TASK run on ilmenite-type calcium stannate, -3% [11-20] uniaxial strain, lateral dimensions fixed finished: computed smallest direct gap = 5.535 eV
rVV10 run on BiSbSTe2 (space group Cm) finished: volume = 32 Å³/atom
PBEsol run on D019 Fe3Sn, biaxially strained by +2.4% in the (0001) plane finished: density of states within about 0.2 eV of the Fermi level = 0.631 states/eV per atom, spin polarisation near the Fermi level = 4.50 %, largest spin moment on one atom = 2.310 μB, energy relative to the unstrained cell = 9.459 meV/atom, mean in-plane stress, positive in tension = 4.434 GPa; vs experiment: unstrained Fe3Sn (P63/mmc): ordered moment = 2.2 μB (for Fe, saturation magnetisation)
LDA run on Al2RuGa3 (space group #166), keeping the Mg2RuGa3 lattice finished: computed band gap = 0.0 eV
PBEsol run on KTlSSe (space group #24) finished: lowest optical phonon at the zone centre (negative if imaginary) = 44.74 cm⁻¹
HSE06 run on Ba2SrAg (space group #123) finished: density of states within about 0.2 eV of the Fermi level = 0.982 states/eV per atom, mean Fermi velocity = 2.419 10⁵ m/s
r2SCAN run on Zr2TaSiC4 (space group #156), biaxially strained by +1.5% in the (11-20) plane finished: lattice constant a = 3.434 Å, lattice constant c = 11.56 Å, density = 6.265 g/cm³, mean distance to the nearest neighbour = 2.051 Å, shortest distance from C to its first shell of neighbours = 1.987 Å, longest distance from C to its first shell of neighbours = 2.217 Å
PBEsol run on Sr2HfSe4 (space group #55), keeping the Sr2HfS4 lattice (remark: doubtful) finished: static dielectric constant = 23
SCAN+rVV10 run on RuRh3 (space group #123) finished: computed band gap = 0.0 eV
PBEsol run on Sr2InSbO6 (space group C2/m) finished: computed smallest direct gap = 1.913 eV; vs experiment: Sr2InSbO6 (P21/c): optical gap = 4.0 eV (roughly, leaving aside a weak absorption at lower energies, at room temperature, by diffuse reflectance, on a powder)
LDA run on BN (space group F-43m), -1% biaxial strain in the (111) plane finished: volume = 6 Å³/atom; vs experiment: unstrained BN (F-43m): volume = 5.91 Å³/atom (diffraction)
SevenNet-l3i5 (machine-learned potential) run on NaMgAgF6 (space group P312) (remark: without LO-TO splitting) finished: highest zone-center phonon frequency = 410 cm-1
PBEsol run on K2CaCl4 (space group #12) finished: volume = 28 Å³/atom
PET-MAD-S 1.6 (machine-learned potential) run on In3GaAlAs5 (space group #160) finished: lowest optical phonon at the zone centre (negative if imaginary) = 35.28 cm⁻¹
PBEsol run on InAl4As4Sb (space group #160) (remark: without LO-TO splitting) finished: highest zone-center phonon frequency = 370 cm-1
HSE06 run on SrIn2I4 (space group #12) finished: computed band gap = 2.8 eV
r2SCAN+rVV10 run on Hf3SSe5 (space group P3m1) finished: volume = 25 Å³/atom
HSE06 run on ordered BaGa0.5Al0.5 (space group #160) finished: volume = 41 Å³/atom
SevenNet-0 (machine-learned potential) run on Ag3BiS4 (space group #121) (remark: doubtful: it relaxed to a cell whose proportions differ from the given one's by over 8%) finished: bulk modulus = 52 GPa
r2SCAN run on HfAuCoZn (space group #216) (remark: not the ground state) finished: volume = 16 Å³/atom
SevenNet-l3i5 (machine-learned potential) run on VCrIr3Mn3 (space group P-6m2), +2% uniaxial strain along [11-20] finished: volume = 13 Å³/atom
r2SCAN run on indium antimonide, biaxially strained by +1% in the (001) plane finished: volume = 36 Å³/atom; vs experiment: unstrained InSb (F-43m): volume = 34.12 Å³/atom (diffraction)
r2SCAN+D3(BJ) run on Cu2ZnBr4 (space group #121) finished: mean electron effective mass = 0.27 m_e
r2SCAN run on PdAu (space group #51) (remark: without LO-TO splitting) finished: highest zone-center phonon frequency = 183 cm-1